We ran PET-OMAD-S+D3(BJ) (machine-learned potential) on C7H9NO2Se (space group #1) and found that its mean atomic volume is 9.5 Å3/atom.
We ran r²SCAN on VRhPd6 (space group #123) and found that its second-order elastic constant C33 is 245.9 GPa, its second-order elastic constant C44 is 106.5 GPa, its Γ-point frequency of the computational cell's topmost phonon branch is 244.5 cm-1, its νH is 0.325, its longitudinal sound velocity vl (polycrystalline) is 5.088 km/s and its transverse acoustic velocity vT in polycrystalline form is 2.591 km/s.
We ran WC on rutile-type PdF2 (space group P42/mnm) and found that its mean density of states in a window of roughly ±0.2 eV centred on EF is 0.783 states/eV per atom.
We ran HSEsol on CdSe (space group Fm-3m) (+1.8% shear strain between [110] and [001]) (remark: doubtful) and found that its computed Eg (direct) is 1.819 eV. In experiments on unstrained CdSe (wurtzite, P63mc), the band gap is 1.73 eV (at Γ).
When LaFeO3 (space group #221) (in the LaAlO3 lattice) is calculated with r²SCAN, the average nearest-neighbor distance is 2.049 Å and the mean Fe-site bond distance (CN = 6) is 1.892 Å.
We ran GGA-PBEsol on In3Ga4SbAs6 (space group #8) (+2% isotropic strain within the (001) plane) and found that its mean atomic volume is 26.6 Å3/atom.
When Cs3KRb2O6 (space group #44) (-1.2% isotropic strain within the (001) plane) is calculated with N12, the me* is 0.67 mₑ.
We ran HSE on UGeSe (space group I4/mmm) and found that its computed E_gap is 0.00 eV.
When alpha-cristobalite SiO2 (space group #92) ([001], [110] shear strain component = +3%) is calculated with GGA-PBEsol, the computed Eg (direct) is 5.515 eV. Experimentally, unstrained SiO2 (P42/mnm) has an optical gap of 8.75 eV (single crystal, 290 K, optical absorption threshold).
We ran PET-MAD-S 1.6 (machine-learned potential) on Zr2TiMoN4 (space group #10) and found that its VRH shear modulus G is 127.4 GPa, its Young's modulus E in the Hill approximation is 326.3 GPa, its νH is 0.280, its longitudinal sound velocity vl (polycrystalline) is 7.576 km/s, its transverse acoustic velocity vT in polycrystalline form is 4.185 km/s and its elastic Debye temperature θD is 626.0 K.
When ZnInAsSe (space group #160) is calculated with HSEsol, the computed E_gap is 0.85 eV.
When In2GaAlSb4 (space group Amm2) is calculated with r²SCAN, the mean atomic volume is 32.1 Å3/atom.
We ran PET-OMat-S (machine-learned potential) on YCu (space group #63) and found that its VRH shear modulus G is 14.30 GPa, its Young's modulus E in the Hill approximation is 39.93 GPa, its νH is 0.396, its longitudinal sound velocity vl (polycrystalline) is 3.753 km/s, its transverse acoustic velocity vT in polycrystalline form is 1.558 km/s and its elastic Debye temperature θD is 188.8 K. In experiments on YCu (Pm-3m), the Poisson's ratio is 0.3 (from measured elastic constants). In experiments on YCu (Pnma), the Debye temperature is 260 K (calorimetric, calorimetry 2-80 K).
When Li3NpS4 (space group Fmmm) is calculated with r²SCAN, the magnetic moment per atom is 0.25 μ_B/atom.
When C4H10S (space group #1) is calculated with HSE06+D3(BJ) (remark: doubtful: it includes the strain energy of another functional's geometry), the E_f is -0.20 eV/atom.
We ran GGA-PBEsol on K2H4CoS2O10 (space group #2) and found that its mean atomic volume is 11.5 Å3/atom.